DFT results

gallium nitride (GaN) was studied in SevenNet-l3i5 (machine-learned potential), where its c44 equals 82.78 GPa, its Hill-averaged Poisson ratio equals 0.271, its empirically estimated Vickers hardness equals 14.32 GPa, its speed of sound (longitudinal, polycrystalline) equals 7.132 km/s, its aggregate shear-wave velocity V_S equals 4.000 km/s and its Debye temperature derived from elastic moduli equals 583.4 K. When GaN (P63mc) is measured, the C44 is 105 GPa (single crystal, 300 K), the Poisson's ratio is 0.255 (isotropic average of measured elastic constants), the Knoop hardness is 10.8 GPa (wurtzite, 300 K), the longitudinal speed of sound is 7.799 km/s (single crystal, average of measured single-crystal elastic constants), the transverse speed of sound is 4.44 km/s (from the single-crystal elastic constants) and the Debye temperature is 600 K (wurtzite).
potassium tantalum niobium oxide (K2TaNbO6) (P4mm, tetragonal) (uniaxially strained by -1.5% along [100]) was studied in optB88-vdW, where its conduction-band effective mass equals 0.41 m0.
TiSiC2 (P3m1, trigonal) (3 GPa) was studied in PBE, where its frequency of the lowest Γ-point optical mode (negative values denote imaginary frequencies) equals 91.00 cm^-1, its relative permittivity ε_r (electronic contribution, averaged over directions) equals 12.59 and its long-wavelength index of refraction (isotropic average) equals 3.548.
Within PBE, GeTaCSn (P3m1, trigonal) (6 GPa) is found to have a near-Fermi-level density of states (DOS, window half-width ≈ 0.2 eV) of 0.638 states/eV per atom.
Ti2NBr (P-6m2, hexagonal) (-1% (0001) biaxial strain) was studied in PBEsol, where its (0001) out-of-plane strain equals 0.419 %.
zinc-blende SiGe (uniaxially strained by -2% along [111]) was studied in PBEsol, where its unit-cell parameter a equals 5.534 Å, its crystallographic density D_x equals 3.949 g/cc, its average nearest-neighbor distance equals 2.379 Å, its shortest Si–X distance (X in the first shell) equals 2.379 Å, its largest Si–ligand distance in the first coordination shell equals 2.402 Å and its avg. transverse strain ε_T equals 0.365 %.
orthorhombic NiGe (Pnma) was studied in PET-OMat-S (machine-learned potential), where its V/N equals 14 Å³/atom. As measured, NiGe (Pnma) has a volume of 13.40 Å³/atom (diffraction).
Sc2BN3 (P3m1, trigonal) was studied in PBEsol, where its V/N equals 12 Å³/atom.
Within r2SCAN, a freestanding sheet of Sn2SeTe (under an in-plane biaxial strain of +3%) is found to have a VBM depth below vacuum of 4.7 eV.
cubic CsPbBr3 (Pm-3m, cubic) was studied in PBEsol (remark: without LO-TO splitting), where its highest-frequency Γ mode without LO–TO splitting equals 94 cm^-1.
Within PET-OMAD-S (machine-learned potential), Hf3VAlSi3 (Pm) (remark: without LO-TO splitting) is found to have a highest-frequency Γ mode without LO–TO splitting of 441 cm^-1.
Co3Ni (P2/m) was studied in WC, where its calculated electronic band gap equals 0.0 eV.
Within Stillinger-Weber (force field), Cd2SSe (P-4m2, tetragonal) (P-4m2 configuration, 67% heteroatomic pairs) is found to have a V/N of 26 Å³/atom.
rubidium bismuth oxide (RbBiO3) (Pm-3m, cubic) (uniaxially strained by -2.4% along [110]) was studied in LAK, where its near-Fermi-level density of states (DOS, window half-width ≈ 0.2 eV) equals 0.322 states/eV per atom.
In4TeSeS2 (Pm, monoclinic) was studied in LDA, where its calculated direct band gap equals 1.052 eV.
lithium titanium sulfide (Li4TiS4) (I-42m, tetragonal) was studied in MACE-MPA-0 (machine-learned potential), where its V/N equals 21 Å³/atom.
Within LDA, NbMo intermetallic (Cmmm, orthorhombic) (-2% (001) biaxial strain) is found to have a calculated electronic band gap of 0.0 eV.
Within WC, lead zinc hydride (Pb2ZnH6) (I4/mmm, tetragonal) is found to have a density of states at the Fermi energy of 0.138 states/eV per atom.
Within PBEsol, ZrTi3Si4 (Pm) (-3.6% uniaxial strain along [100]) is found to have a calculated electronic band gap of 0.0 eV.
Within PBE, a freestanding sheet of Sb2S3 (under an in-plane biaxial strain of +1.6%) is found to have a VBM depth below vacuum of 5.7 eV.
cobalt gold silicide (CoAu6Si) (P4/mmm, tetragonal) (in the CoPd6Si lattice) was studied in LDA, where its net spin moment equals 0.0 Bohr magnetons per atom.
Zr2FeSe2S2 (Cm, monoclinic) (-1% (001) biaxial strain) was studied in LDA, where its calculated electronic band gap equals 0.0 eV.
A freestanding sheet of PtAsF (+0.75% in-plane uniaxial strain perpendicular to the shortest lattice vector) was studied in LDA, where its frequency of the lowest Γ-point optical mode (negative values denote imaginary frequencies) equals 184.3 cm^-1.
Within PBE, indium scandium aluminum nitride (InScAl2N4) (P3m1, trigonal) (remark: without LO-TO splitting) is found to have a highest-frequency Γ mode without LO–TO splitting of 736 cm^-1.
Within PBEsol, In3AlN2P2 (P3m1) is found to have a V/N of 19 Å³/atom.
LiYHf2O6 (P4/mmm) was studied in MACE-MPA-0 (machine-learned potential), where its E_form equals -3.3 eV atom⁻¹.
Within LDA, CdI2-type HfSe2 (remark: without LO-TO splitting) is found to have a highest-frequency Γ mode without LO–TO splitting of 221 cm^-1.
Ge2VSbTe5 (P3m1, trigonal) (-1.6% (0001) biaxial strain) was studied in rev-vdW-DF2, where its V/N equals 27 Å³/atom.
Within PET-MAD-S 1.6 (machine-learned potential), In2GaAs3 (P3m1) is found to have an E_form of -0.4 eV atom⁻¹.
Within SevenNet-l3i5+D3(BJ) (machine-learned potential), W2SSe3 (P3m1, trigonal) (uniaxially strained by -0.5% along [1-100]) is found to have a strain energy per atom of 0.205 meV per atom and a uniaxial normal stress (compression negative) of -0.669 GPa.
Within PBE+D3, indium gallium phosphide (In2GaP3) (Imm2, orthorhombic) (uniaxially strained by +1.5% along [100]) is found to have a m_h* (harmonic average over directions) of 0.135 m0, a strain energy per atom of 1.550 meV per atom and a uniaxial normal stress (compression negative) of 1.368 GPa.
Within SevenNet-l3i5 (machine-learned potential), ScGa2AlO6 (R3) is found to have a frequency of the lowest Γ-point optical mode (negative values denote imaginary frequencies) of 170.0 cm^-1.